According to GGA-PBEsol, MgZn3O4 (Pmm2) (remark: without LO-TO splitting) has a highest optical phonon frequency at Γ of 552 cm-1. At the GGA-PBEsol level, monoclinic In2AlBN4 (Pm) shows a volume per atom of 11.3 Å³/atom. According to DFT-LDA, a two-dimensional crystal of InS (at the lattice parameters of InSe) has an electron affinity χ of 5.09 eV. According to DFT-LDA, rutile (TiO2) has a crystallographic density Dx of 4.374 g/cm³, a mean distance to the closest neighbouring atom of 1.932 Å, a lattice parameter along the a axis of 4.555 Å, a unit-cell edge length c of 2.923 Å and a mean distance between the titanium site and the 6 closest atoms of 1.940 Å. In the lab, TiO2 (P42/mnm) shows a density of 4.26 g/cm³ (rutile, white pigment) and a = 4.589, c = 2.958 Å (diffraction). At the Stillinger-Weber (force field) level, rhombohedral Cd4HgTe5 (R3m) shows a bulk modulus B of 43 GPa. At the GGA-PBE level, orthorhombic YAlO3 (Imma) (uniaxially strained by +1.5% along [001]) shows a calculated energy band gap of 4.27 eV. At the PET-OMat-S (machine-learned potential) level, tetragonal RuCoPtSi6 (I4mm) shows an elastic tensor component C44 of 46.77 GPa. According to GGA-PBE, rock-salt NaBr (Fm-3m) (at 1.5 GPa) has a hole effective mass (harmonic mean over directions) of 0.932 m0.